{"formula": "La2Ir2I", "sg": "P-6m2", "xc": "r²SCAN", "calculated band gap [eV]": 0.00}
{"formula": "KZn₂Sb₂", "sg": "#139", "xc": "r²SCAN", "calculated band gap [eV]": 0.00}
{"formula": "LiGeSbTe₃", "sg": "#160", "xc": "HSE06", "calculated band gap [eV]": 1.20}
{"formula": "CoIrB2", "sg": "P-6m2", "xc": "r²SCAN", "calculated band gap [eV]": 0.00}
{"formula": "BeSnO₃", "sg": "#167", "xc": "HSE06", "calculated band gap [eV]": 4.53}
{"formula": "Ag₂CuAuI₄", "sg": "#82", "xc": "HSE06", "calculated band gap [eV]": 1.94}
{"formula": "Cs₂Sr(N₃)₄", "sg": "#63", "xc": "r²SCAN", "calculated band gap [eV]": 4.37}
{"formula": "PdVS₂", "sg": "#194", "xc": "r²SCAN", "calculated band gap [eV]": 0.00}
{"formula": "niobium pentabromide (NbBr₅)", "sg": "#2", "experiment": "NbBr5 (phase not stated): band gap = 2.0 eV", "xc": "r2SCAN+rVV10", "calculated band gap [eV]": 1.75}
{"formula": "TlCuHfS₃", "sg": "#63", "xc": "r²SCAN", "calculated band gap [eV]": 1.05}
{"formula": "xenotime yttrium phosphate", "experiment": "optical gap = 8.55 eV (powder, 7 K, exciton peak in VUV luminescence excitation spectrum)", "xc": "HSE06", "calculated band gap [eV]": 7.83}
{"formula": "lithium zinc arsenide (LiZnAs)", "sg": "#129", "experiment": "LiZnAs (F-43m): band gap = 1.5 eV (direct)", "xc": "r²SCAN", "calculated band gap [eV]": 1.16}
{"formula": "InSb₂S₄I", "sg": "#12", "xc": "HSE06", "calculated band gap [eV]": 2.10}
{"formula": "Tl₂In", "sg": "#139", "xc": "r²SCAN", "calculated band gap [eV]": 0.00}
{"formula": "PbLu₂F₈", "sg": "#12", "xc": "HSE06", "calculated band gap [eV]": 7.38}
{"formula": "SiHCl", "sg": "#62", "xc": "r2SCAN+rVV10", "calculated band gap [eV]": 2.60}